Calculated properties

Si: the Si(001) surface with 4 Cl added and 2 Si removed, structure 72a804 by r²SCAN -> net change in energy since the start -0.92 eV
I₂STa (C2/m) by HSE06+D3 -> calculated direct band gap 1.52 eV, ρ_calc 6.50 g/cc, energy above the convex hull of competing phases 113 meV/atom
O₃SbTl₃ (P2₁3) by r2SCAN+rVV10 -> volume 22 Å³ per atom
BaO₅PdSr₂ (Immm) by r²SCAN -> elongation of the equilibrium crystal habit 1.08, flatness of the Wulff polyhedron 1.28, surface area fraction of the dominant form on the equilibrium crystal shape 42 %, average surface energy of the equilibrium crystal shape 0.97 J/m^2, formation energy of a 5 nm nanoparticle -2.129 eV atom⁻¹, sphericity Ψ of the equilibrium particle shape 0.92
Hg₃O₆Te (Ia3̄) by r²SCAN -> volume 16 Å³ per atom; vs experiment: volume = 14.97 Å³/atom (diffraction)
32 nm of Si with 4×10²⁰ cm⁻³ P on 4×10¹⁸ cm⁻³ In, after 0.001 s at 1250 °C by VASP (LDA) -> extent of dopant drive-in 4.36 nm, R_□ 153 Ω/sq, junction steepness 0.861 nm/decade, activated dopant concentration at the surface 35.4 10¹⁹ cm⁻³
Si₅Th₃ (P6̄2m) by r2SCAN+rVV10 (remark: the magnetic order is undecided) -> max. atomic moment 0.03 μ_B, μ_0M 0.02 T, modulus of the electron spin polarization P(E_F) 6 %, FM stabilisation energy against the most favourable competing order 2.5 meV per magnetic atom
ErRuSi (P4/nmm) by r²SCAN -> volume 19 Å³ per atom
H3CO–Si(O)(O)–Si–F dimers at −1% strain by r2SCAN ΔSCF with a full core hole -> Si 2p CLS (right atom) 1.16 eV
Cu₃Ga (Pmmn) by r²SCAN -> ρ_calc 8.93 g/cc, energy above the convex hull of competing phases -7 meV/atom, cohesive energy (E_coh) 3.74 eV atom⁻¹, D(E_F) 0.29 per eV per atom
CoPRe (Pnma) by r²SCAN -> E_f -0.3 eV atom⁻¹
LiNbO3-type ZnSnO3 (R3c) by r2SCAN+rVV10 -> volume 11 Å³ per atom
AsCuK₆O₂ (Cmmm) by r2SCAN+rVV10 -> volume 25 Å³ per atom
BaGe₂Ru₂ (I4/mmm), (001) surface plane by GGA-PBE -> γ_surf 0.8 J/m^2
Au₂Ca (I4/mmm) by r2SCAN+rVV10 -> magnetic moment 0.0 μB per atom
BiLiRb₂ (P6₃/mmc) by HSE06+D3 -> magnetic moment 0.0 μB per atom
Hf in OFF-type silica with 0 Ge by our DFT code (rVV10) -> −ΔE_ads(H₂O) 73.0 kJ mol⁻¹, −ΔE_ads(CH₃CN) 104 kJ mol⁻¹, mass density (ρ) 1.73 g/cc, pore-limiting diameter (PLD) 6.0 Å
AlAs (dopant: Cd, doping density: 10^19/cm³, growth: 400 °C at anion share 1) by our DFT code (r2SCAN) (remark: in holes, at the solubility limit) -> doping limit in cm⁻³ (log10) 16.82
CaPr2Pd2 (C2/m) by r²SCAN (remark: 4f levels left out) -> calculated band-gap energy 0.0 eV
Ge₂PtRh (P2₁/c) by r²SCAN -> magnetic moment 0.0 μB per atom
PtGe2 (Pnnm), (100) surface by r²SCAN -> E_vac − E_F 4.7 eV
Co₂GeLi (Fm3̄m) by r²SCAN -> E_f -0.1 eV atom⁻¹
rock-salt CeN by r2SCAN+rVV10 -> E_f -1.8 eV atom⁻¹; vs experiment: formation enthalpy = -1.691 eV/atom (cubic, 298 K)
BaO₃Se (P2₁/m) by r2SCAN, with faces that a learned potential relaxed and DFT didn't -> 5 nm particle formation energy from slabs optimized with a machine learning potential rather than DFT -2.000 eV atom⁻¹
Fe₂Si₂Tb (I4/mmm), (001) surface plane, spin-paired calculation by r²SCAN -> γ_surf 1.8 J/m^2
pyrochlore Nd₂O₇Ti₂, (331) surface plane, different surface termination by r²SCAN -> γ_surf 1.2 J/m^2
SrAl3 (Cmcm) by r²SCAN -> volume 24 Å³ per atom
AcB₄Ir₄ (P1̄) by r²SCAN -> E_f -0.6 eV atom⁻¹
Na2HgS2 (Ibam) by HSE -> calculated band-gap energy 2.1 eV
Ni₂P₂Rb (I4/mmm) by GGA-PBE -> magnetic moment 0.0 μB per atom
Br₉Cs₃Sn₂ (P3m1) by r2SCAN+rVV10 -> calculated direct band gap 1.03 eV
negatively charged NV center in diamond at a strain of (+2%, +2%, −2%) by r2SCAN hyperfine tensor -> anisotropic HFCC b of ¹³C at C1 28.4 MHz